DFT results

Ni4Zn2AlGe in Pmmm, (111) surface, no spin | r2SCAN meta-GGA | work function: 4.7 eV
NiTiF<sub>8</sub> in P2<sub>1</sub>2<sub>1</sub>2, spin-restricted | r²SCAN+rVV10 | formation energy: -2.6 eV per atom
Sc<sub>6</sub>Rh<sub>8</sub>Pb<sub>3</sub> in P4/mmm | r2SCAN meta-GGA | formation energy: -0.8 eV per atom
BaPd2Si2 in P4/mmm | r2SCAN meta-GGA | volume: 20 Å³ per atom
Mg<sub>3</sub>Ni<sub>2</sub> in P4/mbm, (201) face, spin-restricted | r2SCAN meta-GGA | surface energy: 1.0 J/m²
PbHf<sub>15</sub>O<sub>32</sub> in P1 | r2SCAN meta-GGA | calculated band gap: 2.9 eV
Li<sub>2</sub>BiTaO<sub>6</sub> in P222<sub>1</sub> | r²SCAN+rVV10 | density: 7.14 g/cm³ | cohesive energy: 5.23 eV/atom
Nd<sub>2</sub>Ni<sub>2</sub>Al in Immm | r2SCAN meta-GGA (remark: 4f moments left out) | net magnetic moment: 0.0 μB per atom
Cd<sub>2</sub>SbBr<sub>2</sub> in P2<sub>1</sub>/c | r2SCAN meta-GGA | shear modulus: 9 GPa | Young's modulus: 24 GPa
aluminum trifluoride (AlF<sub>3</sub>) in P1 | r2SCAN meta-GGA | formation energy: -3.8 eV per atom [experimental value: AlF3 (R-3c): formation enthalpy = -356.3 kcal/mol (298 K)]
Ba<sub>2</sub>SeF<sub>2</sub> in I4/mmm | r²SCAN+rVV10 | calculated band gap: 3.2 eV
MgHgTe<sub>2</sub> in R3m, (10-14) face | r²SCAN+rVV10 | surface energy: 0.4 J/m²
boron nitride (BN) in R3m | HSE06 hybrid DFT | calculated least direct gap: 8.97 eV [experimental value: BN (hexagonal (layered), P63/mmc): smallest direct gap = 6.42 eV (film, 300 K, photocurrent excitation spectroscopy)]
Cd<sub>2</sub>Al<sub>4</sub>Cr<sub>3</sub>Te<sub>12</sub> in C2/m | r²SCAN+rVV10 | formation energy: -0.5 eV per atom
TaS<sub>2</sub>Br<sub>2</sub> in C2/m | r2SCAN meta-GGA | shear modulus: 11 GPa | Young's modulus: 28 GPa
NiIrSb in P6<sub>3</sub>/mmc, (0001) face, spin-restricted | r2SCAN meta-GGA (remark: perhaps lowered by a distortion) | surface energy: 0.5 J/m²
Li3La3RuPd2 in P-62m, (0001) surface | r²SCAN+rVV10 | surface energy: 0.9 J/m²
Ru3GeSi2 in Pmma | r2SCAN meta-GGA | net magnetic moment: 0.0 μB per atom
Rb<sub>3</sub>AuSe<sub>2</sub> in R-3c | r²SCAN+rVV10 | formation energy: -1.1 eV per atom
Cs4MgAl6F24 in R-3m | r²SCAN+rVV10 | bulk modulus: 46 GPa
HfMo<sub>7</sub> in C2/m, (130) face | r2SCAN meta-GGA | surface energy: 3.0 J/m²
Ta<sub>12</sub>Ge<sub>2</sub>C<sub>11</sub> in P-3m1 | r2SCAN meta-GGA | energy above competing phases: 38 meV/atom | states at Fermi level: 0.37 per eV per atom
Y<sub>16</sub>Zr<sub>21</sub>N<sub>40</sub> in R-3m | DFT (PBEsol) | shear modulus: 127 GPa | Young's modulus: 317 GPa
Cu2WMoO8 in P-1 | r2SCAN meta-GGA | calculated band gap: 1.2 eV